Ni3(AsO4)2 in Cmce by r²SCAN => V/N 10.4 A^3/atom; vs experiment: volume = 10.51 Å³/atom (diffraction)
Cu8Hg3AuGe4Te8S8 in Cm by r²SCAN => V/N 24.0 A^3/atom
RhTi7Si8O28 in C2 by r²SCAN+U => V/N 11.0 A^3/atom
Zn4Ta2O9 in P-3c1 by r²SCAN => V/N 10.9 A^3/atom
radium hafnium zirconium oxide Ra8HfZr7O24 in I4/mmm by r²SCAN => V/N 15.3 A^3/atom
Bi3Se2S2 in C2/m by r²SCAN+rVV10 => V/N 29.3 A^3/atom
intermetallic Hf2RuOs in Fm-3m by r²SCAN => V/N 17.0 A^3/atom
AgAl3As2Te2 in P-4m2 by HSE06+D3 => V/N 25.5 A^3/atom
Ga5As3Te3 in Cm by r²SCAN => V/N 26.5 A^3/atom
Cs2SiS3 in C2/m by r²SCAN => V/N 33.8 A^3/atom
Cu3Au-type Pd3Sn by GGA-PBEsol => V/N 15.7 A^3/atom; vs experiment: volume = 15.61 Å³/atom (diffraction)
Bi6TeO12 in R-3 by r²SCANh => V/N 15.7 A^3/atom